Simulation summary

- Sc3BeC4 (Immm): r²SCAN formation enthalpy -0.50 eV/atom
- Cu$_{3}$PO$_{4}$ (R3c): r²SCAN net magnetization 0.00 μB/atom
- NaLi$_{3}$(SO$_{4}$)$_{2}$ (P2): the Bethe-Salpeter equation (on r2SCAN's bands) lowest singlet exciton binding energy from the Bethe–Salpeter equation 1.546 eV, splitting between the lowest singlet and the first non-dark singlet 168 meV, singlet–triplet exchange splitting of the lowest exciton 272.0 meV
- Rb$_{4}$K$_{5}$Br$_{9}$ (I4/mmm): GGA-PBE formation enthalpy -1.71 eV/atom
- MgNiF$_{6}$ (R$\bar{3}$): r²SCAN mean atomic volume 11.0 Å³/atom
- Lu$_{2}$(O$_{2}$)$_{3}$ (P6$_{3}$/mmc), start: r²SCAN: G0W0@r2SCAN smallest vertical quasi-particle gap at the G₀W₀ level with an r²SCAN reference 6.40 eV, G₀W₀/r²SCAN gap difference E$_{g}$(direct) − E$_{g}$(fundamental) 0.00 eV
- KGeBr3 (Cmc21): r2SCAN+rVV10 formation enthalpy -1.15 eV/atom
- CaGeO3 (R-3): r²SCAN mean atomic volume 11.6 Å³/atom; vs observed: CaGeO3 (Pnma): volume = 10.32 Å³/atom (diffraction)
- AuTeBr$_{8}$ (P$\bar{1}$), compare: elements: LDA calculated E$_{g}$ (LDA) 0.85 eV
- CaCu$_{2}$H$_{2}$ (P6/mmm): r²SCAN theoretical density 4.83 g cm⁻³, cohesive energy of the solid 3.01 eV/atom, Fermi-level density of states 0.233 per eV per atom
- YAs (F$\bar{4}$3m): HSE06 mean atomic volume 33.6 Å³/atom; vs observed: YAs (Fm-3m): volume = 24.21 Å³/atom (diffraction)
- CsCu4S3 (P4/mmm): r²SCAN net magnetization 0.00 μB/atom
- V3B (Cmcm): GGA-PBE net magnetization 0.00 μB/atom
- Y$_{2}$Ni$_{2}$Hg (Cmmm): r²SCAN formation enthalpy -0.49 eV/atom
- Cs₂PdI₆ (I4/mmm): r2SCAN+rVV10 theoretical density 5.20 g cm⁻³, energy relative to competing phases 16 meV per atom, cohesive energy of the solid 2.56 eV/atom
- Ba2PdWO6 (Fm-3m): r2SCAN+U calculated band gap 1.77 eV
- KBaVS$_{4}$ (P2$_{1}$/m): GGA-PBE theoretical density 2.81 g cm⁻³, energy relative to competing phases -42 meV per atom, cohesive energy of the solid 4.31 eV/atom
- NaGd$_{2}$F$_{7}$ (C2/m): GGA-PBE largest atomic magnetic moment 6.81 μ_B, magnetic polarization J 0.00 T, energy gain of the FM state over the most stable alternative spin configuration -1 meV per magnetic atom
- LiCo$_{4}$GaSe$_{6}$ (P6$_{3}$): r²SCAN calculated direct gap E$_{g}$^dir 1.15 eV
- LiV$_{2}$O$_{4}$ (Imma): r2SCAN+U mean atomic volume 10.1 Å³/atom; vs observed: LiV2O4 (Fd-3m): volume = 10.00 Å³/atom (295 K, diffraction)
- Ba3Mn2O8 (R-3m): r2SCAN+U (remark: the crystal is unstable) O$_{2}$ release energy 0.63 eV per molecule
- Ni$_{2}$Mn$_{3}$F$_{10}$ (C2/m): PET-OMat, harmonic (on a structure that the potential relaxed and DFT didn't) frequency of the softest zone-centre optic mode with a machine-learning interatomic potential (negative when imaginary) 77 cm⁻¹, ω$_{max}$(Γ) (MLIP, no LO-TO splitting) 462 cm⁻¹, lowest phonon frequency at cell-doubling wavevectors from a machine-learning potential (negative if imaginary) 57 cm⁻¹, largest imaginary phonon frequency from a machine-learning potential (given as negative, 0 if none) 0 cm⁻¹, maximum phonon frequency (machine-learning potential) 492 cm⁻¹, mean phonon frequency ⟨ω⟩ (MLIP) 251 cm⁻¹
- CoFe3O6 (Pna21): r²SCAN mean atomic volume 10.1 Å³/atom
- BaLa$_{2}$O$_{4}$ (Fd$\bar{3}$m): HSE06 mean atomic volume 20.5 Å³/atom
- Li3Mg3Cu (R3m): PBEsol, harmonic softest optical mode frequency at q = 0 in GGA-PBEsol (negative if unstable) 88 cm⁻¹, PBEsol wavenumber of the highest mode at q = 0 with no LO-TO correction 352 cm⁻¹, lowest phonon frequency at cell-doubling q-points (PBEsol, negative if imaginary) 48 cm⁻¹, most negative phonon frequency (PBEsol, 0 if no imaginary modes) 0 cm⁻¹, ω$_{max}$ (PBEsol phonons) 365 cm⁻¹, ⟨ω$_{ph}$⟩ from PBEsol 211 cm⁻¹
- Mg(OH)$_{2}$·H$_{2}$O (P1): r2SCAN+rVV10 calculated band gap 4.26 eV
- PbHfN$_{2}$ (P4/nmm): r²SCAN theoretical density 10.65 g cm⁻³, energy relative to competing phases 233 meV per atom, cohesive energy of the solid 5.55 eV/atom
- ZrMn$_{4}$P$_{2}$ (P4/nmm): r²SCAN net magnetization 0.00 μB/atom
- K$_{2}$HgBr$_{4}$ (Fd$\bar{3}$m): r2SCAN+rVV10 net magnetization 0.00 μB/atom
- NaEuMo2O8 (I-4): r²SCAN (remark: the magnetic order is undecided) net magnetization 0.50 μB/atom
- Cs$_{2}$CoF$_{6}$ (Fm$\bar{3}$m): r2SCAN+U calculated band gap 2.26 eV
- BaMnFe$_{3}$O$_{7}$ (Cc): HSE06 calculated direct gap E$_{g}$^dir 2.97 eV, theoretical density 4.94 g cm⁻³